DFT results

Au1 Ge2 In1 La1 (space group I-4m2), at the lattice parameters of LaAuAgGe2 by PBEsol+SOC -> density of states within about 0.2 eV of the Fermi energy 0.479 states/eV per atom
Heusler Co2MnGa, +0.8% strain applied along the [110] axis by optB86b-vdW -> density of states within about 0.2 eV of the Fermi energy 0.585 states/eV per atom, Fermi-surface average of vF 1.847 10⁵ m/s, spin polarisation in the vicinity of the Fermi level 73.30 %, maximum local spin moment 2.690 Bohr magnetons [experiment: unstrained Co2MnGa (L21, Fm-3m): ordered moment 3 μB (for Mn)]
Ba4ZnCd (space group Cmmm), -4.5% biaxial strain in the (001) plane by r²SCAN -> density of states within about 0.2 eV of the Fermi energy 1.004 states/eV per atom, strain energy per atom 19.29 meV per atom, average in-plane stress (tensile positive) -1.619 GPa
D022 TaAl3 (space group I4/mmm), -1% biaxial strain in the (001) plane by SCAN -> density of states within about 0.2 eV of the Fermi energy 0.152 states/eV per atom, Fermi-surface average of vF 3.507 10⁵ m/s, strain energy per atom 3.341 meV per atom, average in-plane stress (tensile positive) -3.570 GPa
Mo (space group Im-3m), +1.6% biaxial strain in the (110) plane, other dimensions held by r²SCAN -> density of states within about 0.2 eV of the Fermi energy 0.578 states/eV per atom, Fermi-surface average of vF 8.010 10⁵ m/s, direction-averaged Drude plasma frequency 8.339 eV, (ρλ)_avg over directions 6.516 10⁻¹⁶ Ω m², strain energy per atom 14.78 meV per atom, average in-plane stress (tensile positive) 9.163 GPa [experiment: Mo (Im-3m): product of resistivity and mean free path 6.2 10⁻¹⁶ Ω m² (film, 295 K, by Fuchs' model, Fuchs-Sondheimer fit of resistivity against thickness); unstrained Mo (Im-3m): plasma energy 7.46 eV (by Drude fit to optical constants)]
Au3 Ga2 Zn1 (space group P4/mmm) by GGA-PBEsol -> density of states within about 0.2 eV of the Fermi energy 0.267 states/eV per atom, direction-averaged Drude plasma frequency 7.289 eV, ħω_p,ab 7.612 eV, ħω_p,c 6.597 eV, (ρλ)_avg over directions 10.77 10⁻¹⁶ Ω m², product of resistivity and electron mean free path in the ab plane 10.15 10⁻¹⁶ Ω m²
Au2 Mn1 (space group I4/mmm) by SCAN+rVV10 -> density of states within about 0.2 eV of the Fermi energy 0.296 states/eV per atom, Fermi-surface average of vF 8.959 10⁵ m/s, spin polarisation in the vicinity of the Fermi level -4.82 %, maximum local spin moment 4.074 Bohr magnetons [experiment: ordered moment 3.04 μB (tetragonal, for Mn, 290 K)]
Ir5 V3 (space group Amm2) by optB86b-vdW -> density of states within about 0.2 eV of the Fermi energy 0.819 states/eV per atom